With r2SCAN+U, we obtain for NaV₃O₈ (sodium trivanadate) in C2/c a net magnetization of 0.00 Bohr magnetons per atom.

With r2SCAN+U, we obtain for CsFeF₃ in Cmmm a net magnetization of 0.00 Bohr magnetons per atom. When CsFeF3 (6H, P63/mmc) is measured, the saturation moment per atom is 0.262 μB.

Calculations on Ta₃Mo₃N₄ in P4mm with r²SCAN yield a net magnetization of 0.00 Bohr magnetons per atom.

Calculations on MnCrGeO₆ in Pna2₁ with r2SCAN+U yield a net magnetization of 0.56 Bohr magnetons per atom.

With r²SCAN, we obtain for Ni₃Mn₄ThO₁₂ in Im3̄ a volume of 9.9 Å^3/atom.

With r²SCAN, we obtain for Li₂FePdO₄ in P2/m a signed distance to the hull of all other phases (positive above) of 121 meV/atom.

With GGA-PBE, we obtain for ordered GaSe₀.₅S₀.₅ in R3m a volume of 27.0 Å^3/atom.

With GGA-PBE, we obtain for Lu₂Y₂Hf₃O₁₂ in P1̄ a net magnetization of 0.00 Bohr magnetons per atom.

Calculations on K₂MgBeF₆ in Fm3̄m with GGA-PBE yield a volume of 11.7 Å^3/atom.

Calculations on Cs2WF6 in P-3m1 with r2SCAN+U yield a ρ_calc of 5.43 g/cm³ and a signed distance to the hull of all other phases (positive above) of -58 meV/atom.

Calculations on Mg₂In₂O₅ in Cmcm with r²SCAN yield an elastic shear modulus of 73 GPa and an E of 190 GPa.

Calculations on V₂OsC in P6₃/mmc with r²SCAN yield a ΔH_f of -0.47 eV per atom.

With GGA-PBE, we obtain for Ti2CO in R-3m a ΔH_f of -1.76 eV per atom.

Calculations on Ga₃O₃(PO₄) in R3m with GGA-PBE yield a volume of 11.5 Å^3/atom. In the lab, it shows a volume of 11.06 Å³/atom (293 K, diffraction).

With r²SCAN, we obtain for Ca2Sn2P3 in R-3m a net magnetization of 0.00 Bohr magnetons per atom.

Calculations on Li₇SbS₂ in P3m1 with r²SCAN yield a ΔH_f of -1.10 eV per atom.

With r2SCAN+rVV10, we obtain for Hg2TeCl2 in P21/m a calculated energy band gap of 2.01 eV.

Calculations on vacancy-ordered double perovskite rubidium hexabromotellurate with HSE yield a calculated smallest direct band-gap energy E_g,dir of 2.83 eV.

Calculations on CsCuCd2Te3 in P2221 with HSE yield a calculated smallest direct band-gap energy E_g,dir of 2.38 eV.

Calculations on TlAgF2 in P4/mmm with r²SCAN yield a ΔH_f of -1.49 eV per atom.

Calculations on Be₂Al₂O₅ in C2/c with GGA-PBE yield a net magnetization of 0.00 Bohr magnetons per atom.

With HSE, we obtain for NaGaTe₂ in I4/mcm a calculated energy band gap of 0.93 eV.

Calculations on antifluorite potassium selenide with GGA-PBE yield a net magnetization of 0.00 Bohr magnetons per atom.

Calculations on RhOBr in Pmmn with HSE yield a calculated smallest direct band-gap energy E_g,dir of 1.65 eV.